| Formula | Symmetry | System | experiment | Functional | Remark | Result |
|---|---|---|---|---|---|---|
| rock salt TmAs | Fm-3m, cubic | - | - | MACE-MPA-0 (machine-learned potential) | without LO-TO splitting | highest zone-center phonon 157 cm⁻¹ |
| Zn4GeSiO8 | I-4, tetragonal | +1.5% axial strain in the [100] direction | - | DFT-PBEsol | - | calculated smallest direct gap 2.383 eV |
| GaAlN2 | Pmc21, orthorhombic | -3% axial strain in the [010] direction | - | PW91 | - | calculated band gap 3.03 eV |
| Ge3Sn3N8 | C2, monoclinic | - | - | PET-OMat-S (machine-learned potential) | - | formation energy 0.14 eV per atom |
| K2CuFeH6 | P4/mmm, tetragonal | - | - | DFT-PBE | - | lattice constant a 3.500 Å; lattice constant c 9.209 Å; density 2.997 g/cm³; mean distance to the nearest neighbour 1.875 Å |
| ThCo3 | R-3m | +0.5% biaxial strain in the (0001) plane | - | DFT-PBEsol | - | volume 14.2 Å³ per atom |
| Mo4Fe2B | Fd-3m, cubic | - | - | DFT-PBE | - | lattice constant a 11.42 Å |
| TaS2 | - | nanosheet | - | CHGNet 0.3.0 (machine-learned potential) | - | lowest optical phonon at the zone centre (negative if imaginary) 150.4 cm⁻¹ |
| NbW2 | I4/mmm | - | - | SevenNet-0 (machine-learned potential) | - | volume 16.8 Å³ per atom |
| GeSi3 | Cmcm, orthorhombic | +4.5% uniaxial deformation along [001], cell otherwise fixed | - | MACE-MPA-0 (machine-learned potential) | - | energy relative to the unstrained cell 18.78 meV/atom; uniaxial stress, positive in tension 6.043 GPa |
| NbSe2 | - | nanosheet, at the lattice parameters of MoSe2 | - | DFT-PBEsol | - | work function 5.45 eV |
| Pb3HfTi2O9 | P4/mmm | - | - | MACE-MPA-0 (machine-learned potential) | - | volume 13.2 Å³ per atom |
| PbPtBr6 | R-3m | - | - | SevenNet-l3i5 (machine-learned potential) | doubtful: it relaxed to a cell whose proportions differ from the given one's by over 8% | shear modulus (Hill average) 5.75 GPa; Young's modulus (Hill average) 15.32 GPa; elastic constant C11 17.61 GPa; elastic constant C12 8.96 GPa; elastic constant C13 12.39 GPa; elastic constant C33 50.08 GPa |
| InGa2N3 | P63mc, hexagonal | +3% uniaxial deformation along [11-20], cell otherwise fixed | - | HSE06@PBE | - | calculated smallest direct gap 1.489 eV |
| Cs2TaBiS6 | Fm-3m, cubic | - | - | DFT-PBE | - | density of states within about 0.2 eV of the Fermi level 0.795 states/eV per atom |
| Mg3CdZn2O6 | Cm | -1.5% uniaxial strain along [010] | - | DFT-PBEsol | - | lattice constant a 17.42 Å; lattice constant b 3.258 Å; lattice constant c 5.273 Å; density 4.574 g/cm³; mean distance to the nearest neighbour 1.982 Å; shortest distance from Zn to its first shell of neighbours 1.960 Å |
| VNiSi4 | R-3m, rhombohedral | - | - | MACE-MPA-0 (machine-learned potential) | - | lowest optical phonon at the zone centre (negative if imaginary) 135.1 cm⁻¹ |
| YInN2 | Cmmm, orthorhombic | - | - | PET-OMat-S (machine-learned potential) | - | bulk modulus 150 GPa |
| zinc blende ScN | F-43m, cubic | - | ScN (Fm-3m): volume = 11.46 Å³/atom (diffraction) | DFT-PBEsol | - | volume 14.2 Å³ per atom |
| Ru3PtPdNi | Pmm2, orthorhombic | - | - | DFT-PBE | - | volume 13.9 Å³ per atom |
| CdZn2S2Se | P3m1 | on the lattice of MgZn2S2Se | - | DFT-PBEsol | - | mean distance to the nearest neighbour 2.340 Å; mean distance from the Cd site to its 4 nearest neighbours 2.495 Å |
| AlIn3O6 | R-3, rhombohedral | R3 ordered phase, 12% dissimilar pairs | - | DFT (LDA) | - | volume 11.4 Å³ per atom |
| YTaSe2Te2 | P-6m2, hexagonal | - | - | DFT-HSE06 | - | calculated band gap 0.00 eV |
| Li4In2GaAs | R-3m, rhombohedral | +1.6% axial strain in the [11-20] direction | - | AM05 | - | density of states within about 0.2 eV of the Fermi level 0.286 states/eV per atom |